DFT results

| crystal | space group | case | observed | theory | remark | result |
|---|---|---|---|---|---|---|
| pyrochlore yttrium dititanate | - | - | C44 = 97.2 GPa (at room temperature, by resonant ultrasound spectroscopy, on a single crystal) | r2SCAN0 | - | stiffness matrix element C33 390 GPa; stiffness matrix element C44 115 GPa; stiffness matrix element C66 115 GPa |
| monoclinic potassium chlorate | P21/m | - | formation enthalpy = -391 kJ/mol (298 K) | revTPSS | - | E_form -0.68 eV atom⁻¹ |
| rhombohedral perovskite praseodymium aluminate | - | - | a = 5.334, c = 12.97 Å (rhombohedral, hexagonal cell) | DFT (LDA) | - | unit-cell edge length a 5.294 Å; c-axis length 12.827 Å |
| K2Mo3O10 (potassium trimolybdate) | C2/c | - | volume = 16.02 Å³/atom (diffraction) | HSE06+D3 | - | V/N 15.7 Å^3/atom |
| NaCl-type thulium monotelluride | - | 4f states included as valence states | zone-centre TO phonon = 115 cm⁻¹ (IR reflectivity) | r2SCAN+rVV10 | - | TO(Γ) frequency 134 cm-1 |
| CdCs2Ge3Se8 | P212121 | - | a = 7.705, b = 12.682, c = 17.821 Å (293 K, diffraction, on the paper's own axes) | vdW-DF-cx | - | unit-cell edge length a 7.676 Å; unit-cell edge length b 12.416 Å; c-axis length 17.855 Å |
| Cs2HgCl4 (cesium tetrachloromercurate) | Pnma | - | - | vdW-DF-cx, Reuss's bound, as under hydrostatic pressure | - | bulk modulus K 10 GPa |
| NaLuS2 (sodium lutetium sulfide) | R-3m | - | - | BEEF-vdW | - | E_form -1.88 eV atom⁻¹ |
| spinel zinc cobaltite | - | - | - | r2SCAN+D3 | the highest polar mode's | TO(Γ) frequency 672 cm-1 |
| SrCd2Sb2 | P-3m1 | - | - | r2SCAN+rVV10 | - | cohesive energy 2.68 eV atom⁻¹ |
| skutterudite Os4LaSb12 | - | - | - | HSE06+D3 | - | E_form -0.36 eV atom⁻¹ |
| PtSe2 (platinum diselenide) | P-3m1 | - | - | DFT-PBE | it relaxed far from the starting structure; without LO-TO splitting | highest phonon wavenumber at q = 0 (without LO–TO splitting) 222 cm-1 |
| CuCaP2O7 | P21/c | - | - | PBE+D3 | of the electrons alone, at long wavelengths | refraction index 1.89; refractive index anisotropy (Δn) 0.198 |
| 6H-perovskite ZnBa3Sb2O9 | - | - | - | revPBE+D3 | - | E_form -2.08 eV atom⁻¹ |
| L10 FePt | P4/mmm | - | volume = 13.70 Å³/atom (diffraction) | BEEF-vdW | - | V/N 14.3 Å^3/atom |
| HgYCsSe3 | Cmcm | - | a = 4.223, b = 15.839, c = 10.997 Å (153 K, diffraction, on the paper's own axes) | RPBE | - | unit-cell edge length a 4.374 Å; unit-cell edge length b 16.948 Å; c-axis length 11.349 Å |
| orthorhombic YFeO3 | Pnma | - | - | PBEsol+U | on the crystal relaxed again in that | high-frequency dielectric constant 6.18 |
| Cu2SrO2 | I41/amd | - | a = 5.48 Å (single crystal, X-ray diffraction) | DFT-r2SCAN | - | unit-cell edge length a 5.459 Å; c-axis length 9.795 Å |
| K2SO4 (potassium sulfate) | Pnma | - | highest zone-centre phonon = 1146 cm⁻¹ (powder, Raman) | r2SCAN, harmonic | without LO-TO splitting | highest phonon wavenumber at q = 0 (without LO–TO splitting) 1164 cm-1 |
| orthorhombic europium(III) fluoride | - | - | volume = 12.74 Å³/atom (diffraction) | DFT-PBEsol | - | V/N 12.6 Å^3/atom |
| U3Si (triuranium silicide) | I4/mcm | - | - | HSEsol | in its own antiferromagnetic order | net magnetization 0.00 Bohr magnetons per atom |
| HgIn2Te4 | I-42m | on the r2SCAN+rVV10 structure | band gap = 0.9 eV (defect stannite, single crystal, 300 K, direct, E perpendicular to c, electroreflectance) | LC-ωPBE | - | computed smallest direct gap 5.37 eV |
| ThOS (thorium oxysulfide) | P4/nmm | - | a = 3.958, c = 6.747 Å (100 K, diffraction) | r2SCAN+rVV10 | - | unit-cell edge length a 3.967 Å; c-axis length 6.745 Å |
| AlLa | Cmcm | - | - | optB86b-vdW | - | E_form -0.43 eV atom⁻¹ |
| Al2Mg3Si3O12 garnet | - | - | bulk modulus = 172.8 GPa (pyrope) | PET-OMAD, Reuss's bound at 300 K, on a structure that the potential relaxed and DFT didn't | - | bulk modulus K 155 GPa |
| Mo2N (dimolybdenum nitride) | I41/amd | - | - | LAK | - | stiffness matrix element C33 410 GPa; stiffness matrix element C44 38.1 GPa; stiffness matrix element C66 159 GPa |
| orpiment (As2S3) | P21/c | on the r2SCAN+rVV10 structure | band gap = 2.6 eV (monoclinic) | TASK | - | computed VBM–CBM gap 2.58 eV |
| VCuRb2S4 | Fddd | - | - | r2SCANh | - | computed VBM–CBM gap 2.17 eV |
| YbVO4 | I41/amd | - | - | revPBE | - | spin moment per Yb atom 0.80 μ_B |
| rutile-type manganese(II) fluoride | - | - | electronic permittivity = 2.25 (rutile, single crystal, along c, infrared reflectivity) | HSE06+D3 | D3 may have made this false | high-frequency dielectric constant 2.29 |
| CaCu5-type lanthanum pentanickel | - | - | formation enthalpy = -159 kJ/mol (298 K, aluminium solution calorimetry) | DFT-HSE06 | - | E_form -0.28 eV atom⁻¹ |
| Li3BO3 | P21/c | on the r2SCAN+D4 structure | - | DFT-r2SCAN | - | high-frequency dielectric constant 2.54 |